ramsdellite TiO2 was studied in revTPSS, where its calculated bandgap energy equals 2.64 eV. As measured, TiO2 (anatase, I41/amd) has a band gap of 3.14 eV (powder, single-beam photoacoustic spectroscopy).
KCuTeN2 [P-4m2] was studied in PET-OMat-S (machine-learned potential), where its volume per atom equals 19.9 Å³ per atom.
the yttrium indium gallium nitride YInGa2N4 [R3m, #160] was studied in PBEsol, where its volume per atom equals 11.4 Å³ per atom.
Within PBE, KCsTeCl6 [F-43m, #216] ((111)-plane biaxial strain: +4.5%) is found to have a volume per atom of 34.8 Å³ per atom.
HfW intermetallic [Pm-3m, #221] ((110)-plane biaxial strain: +1.6%) was studied in PBEsol, where its lowest optical phonon frequency at Γ (imaginary shown as negative) equals 150.0 cm⁻¹.
MnSbSe2I [C2/m, #12] (FM) was studied in r2SCAN, where its maximum local spin moment equals 4.450 μ_B.
NbPtS2Se2 [Imm2] was studied in PBE, where its formation enthalpy equals -0.56 eV/atom.
Within PBE, NaCl-type CaSe (remark: without LO-TO splitting) is found to have a maximum zone-center phonon frequency (no LO-TO splitting) of 169 cm⁻¹. When it is measured, the highest zone-centre phonon is 168 cm⁻¹ (single crystal, infrared reflection).
the indium gallium aluminum oxide In2GaAlO6 [Cm, #8] was studied in PBEsol (remark: doubtful: it includes the strain energy of another functional's geometry), where its formation enthalpy equals -1.92 eV/atom.
Within PBE, the molybdenum indium selenide Mo3InSe3 [P63/m, #176] (remark: doubtful: it includes the strain energy of another functional's geometry) is found to have a formation enthalpy of -0.40 eV/atom.
TaW2 intermetallic [Fmmm, #69] (uniaxially strained by +1.2% along [001]) was studied in PBE, where its electronic density of states near the Fermi level (within about 0.2 eV) equals 0.446 states/eV per atom and its average electron speed at the Fermi level equals 7.739 10⁵ m/s.
Within PBEsol, MnTaC2 [Amm2] is found to have a formation enthalpy of 0.43 eV/atom.
Within PW91, alpha-quartz SiO2 is found to have a calculated bandgap energy of 6.21 eV. Experimentally, it has a band gap of 9.0 eV (quartz, approximate).
L10 FeNi was studied in PBE, where its magnetization M equals 1.63 Bohr magnetons per atom. Measurements on Fe0.5Ni0.5 (alloy, Fm-3m) find a saturation moment per atom of 1.65 μB (magnetisation).
Pd2Ni2AuIn5 intermetallic [Pm, #6] ((001)-plane biaxial strain: -2%) was studied in PBEsol (remark: doubtful), where its electronic density of states near the Fermi level (within about 0.2 eV) equals 0.413 states/eV per atom and its energy difference ΔE with respect to the unstrained lattice equals 6.739 meV atom⁻¹.
B2 HgLi was studied in PET-OMAD-S (machine-learned potential), where its formation enthalpy equals -0.43 eV/atom. When it is measured, the formation enthalpy is -88 kJ/mol.
the gallium indium oxide GaInO3 [P63/mmc, #194] was studied in PBE (remark: without LO-TO splitting), where its maximum zone-center phonon frequency (no LO-TO splitting) equals 624 cm⁻¹.
wurtzite InSb [P63mc, #186] was studied in LDA, where its lowest optical phonon frequency at Γ (imaginary shown as negative) equals 29.93 cm⁻¹.
Within PBE, In3SbP2 [I-4m2, #119] ((110)-plane biaxial strain: -1.5%) is found to have an energy difference ΔE with respect to the unstrained lattice of 2.793 meV atom⁻¹ and a mean in-plane stress σ∥ (positive = tensile) of -1.067 GPa.
the calcium magnesium boride CaMgB8 [Pmn21, #31] (-1.5% biaxial strain in (001), no Poisson relaxation) was studied in PET-OMat-S (machine-learned potential), where its energy difference ΔE with respect to the unstrained lattice equals 5.036 meV atom⁻¹ and its mean in-plane stress σ∥ (positive = tensile) equals -5.931 GPa.
Within PBE, the cobalt oxide Co3O4 [Fd-3m, #227] (strained +3.6% in shear between [001] and [110]) is found to have a maximum local spin moment of 2.165 μ_B, an energy difference ΔE with respect to the unstrained lattice of 3.461 meV atom⁻¹ and a τ_shear of 3.234 GPa. As measured, unstrained Co3O4 (normal spinel, Fd-3m) has an ordered moment of 3.02 μB (for Co).
Within PBEsol, AuAl3 intermetallic [Fm-3m, #225] (fixed AuGa3 cell) is found to have an average electron speed at the Fermi level of 10.53 10⁵ m/s.
the tungsten molybdenum silicide W2MoSi6 [C222, #21] was studied in SCAN (remark: doubtful: the gap is so narrow that the bands may be crossed or inverted), where its calculated bandgap energy equals 0.11 eV.
trigonal Se [P3221, #154] was studied in PET-OMat-S (machine-learned potential), where its isotropic shear modulus μ (Hill approximation) equals 6.24 GPa, its modulus of elasticity (Hill average) equals 14.90 GPa, its single-crystal elastic constant C11 equals 7.94 GPa, its single-crystal elastic constant C12 equals 1.90 GPa, its single-crystal elastic constant C13 equals 5.63 GPa and its single-crystal elastic constant C33 equals 59.65 GPa. When it is measured, the shear modulus is 9 GPa, the Young's modulus is 24 GPa, the C11 is 18.7 GPa (hexagonal, single crystal, 300 K), the C12 is 7.3 GPa (trigonal, single crystal, 298 K), the C13 is 20.2 GPa (single crystal) and the C33 is 83.6 GPa (single crystal).
the copper indium gallium telluride Cu2InGaTe4 [I-4, #82] (+3% strain along [001], no Poisson relaxation) was studied in PBE0, where its calculated Eg^dir equals 1.580 eV. When Cu2InGaTe4 (alloy, I-42d) is measured, the band gap is 1.27 eV (film, optical absorption).
Ag2Ni3Sn2 intermetallic [C2/m, #12] (uniaxially strained by +0.75% along [010]) was studied in rSCAN, where its electronic density of states near the Fermi level (within about 0.2 eV) equals 0.575 states/eV per atom, its energy difference ΔE with respect to the unstrained lattice equals 0.245 meV atom⁻¹ and its tension-positive uniaxial stress equals 0.527 GPa.
Within PW91, the zinc tin oxide ZnSnO3 [C2/m, #12] (uniaxially strained by +1.5% along [001]) is found to have a volume per atom of 12.9 Å³ per atom.
Within LDA, the lithium gold telluride LiAuTe [Fddd, #70] (remark: doubtful: it includes the strain energy of another functional's geometry) is found to have a formation enthalpy of -0.27 eV/atom.
HfMoS4 [P-4m2] was studied in PBEsol (remark: doubtful), where its electronic density of states near the Fermi level (within about 0.2 eV) equals 0.302 states/eV per atom and its maximum local spin moment equals 1.347 μ_B.
Within MEAM (force field), Fe2Co3Ni3 [P-4m2] (-2.4% biaxial strain in the (001) plane) is found to have an energy difference ΔE with respect to the unstrained lattice of 11.80 meV atom⁻¹ and a mean in-plane stress σ∥ (positive = tensile) of -7.298 GPa.
Within PBE, DyNiAs [P63/mmc] is found to have a formation enthalpy of -1.06 eV/atom.
SnPbSeTe [R3m, #160] was studied in PET-OMAD-S (machine-learned potential) (remark: without LO-TO splitting), where its maximum zone-center phonon frequency (no LO-TO splitting) equals 120 cm⁻¹.